Simulation summary

Compound & Symmetry & Case & experimental value & Method & Remark & Result \\
\hline
zinc-blende cadmium telluride & - & - & bulk modulus = 44.5 GPa (zincblende) & PBEsol & - & bulk modulus B0 42 GPa \\
berndtite (tin(IV) sulfide) & P-3m1, No. 164 & biaxially strained by -1.5% in the (0001) plane, cell otherwise fixed & - & PBE+D3(BJ) & - & harmonic mean of the directional hole effective masses 0.782 mₑ \\
CsCl-type YZn & - & - & resistivity = 30 μΩ cm (β' (ordered beta-brass type), single crystal, 298 K, approximate value) & r2SCAN & - & bulk resistivity at room temperature 40.1 μΩ cm \\
Nb2HfCN2 & I4/mmm, No. 139 & - & - & r2SCAN & - & formation energy -1.17 eV per atom \\
Ru2RhPt & I4/mmm, No. 139 & - & - & SevenNet-l3i5 (machine-learned potential) & - & formation energy 0.04 eV per atom \\
Nb3VN4 & P-6m2, No. 187 & - & - & LDA & - & DOS within ~0.2 eV of EF 0.278 states/eV per atom \\
SrPbF4 & P4/mmm & - & - & PBEsol & - & VRH shear modulus G 28.68 GPa; isotropic Young's modulus in the Voigt–Reuss–Hill (VRH) scheme 76.37 GPa; max. Γ phonon freq. (computed cell) 342.5 cm⁻¹; energy of mixing ΔE_mix (reference states: PbF2 and SrF2, both in space group Fm-3m) -2.333 meV/atom; VRH Poisson's ratio 0.331; longitudinal sound speed in the polycrystalline material 4.276 km/s \\
AlCu & P4/nmm, No. 129 & constrained to the TiCu lattice & - & PBE & - & DOS within ~0.2 eV of EF 0.311 states/eV per atom; avg. Fermi velocity vF 8.179 10⁵ m/s \\
Mg2AgAu & P4/mmm, No. 123 & - & - & TPSS & doubtful: the cell and its end members may not have kept one structure & energy of mixing ΔE_mix (reference states: MgAg and MgAu, both in space group Pm-3m) -5.359 meV/atom \\
HfTi2C2N & P-3m1, No. 164 & - & - & PBE & - & DOS within ~0.2 eV of EF 0.238 states/eV per atom \\
Zr2N2S & P-3m1, No. 164 & -1% equibiaxial strain in (0001) & - & PBEsol & - & strain perpendicular to the (0001) plane 0.797 % \\
Mg3Bi2 & P-3m1 & on the lattice of Mg3Sb2 & Mg3Bi2 (amorphous): optical gap = 0.42 eV (film, annealed at 200 K, 40.4 at.% Bi, optical absorption) & PBEsol & - & calculated band-gap energy 0.00 eV \\
Al3InP4 & P-43m & - & - & PBEsol & - & max. Γ phonon freq. (computed cell) 423.1 cm⁻¹; energy of mixing ΔE_mix (reference states: InP and AlP, both in space group F-43m) 8.553 meV/atom \\
TaMo2 & I4/mmm, No. 139 & - & - & PBEsol & - & θD from the mean sound velocity 397.0 K \\
rock-salt lead(II) telluride & - & - & volume = 33.73 Å³/atom (diffraction) & PBE & - & volume 35.7 Å^3/atom \\
AuGa2 & Fm-3m, No. 225 & +3% equibiaxial strain in (001) & unstrained AuGa2 (Fm-3m): volume = 18.57 Å³/atom (diffraction) & PET-OMat-S (machine-learned potential) & - & volume 20.1 Å^3/atom \\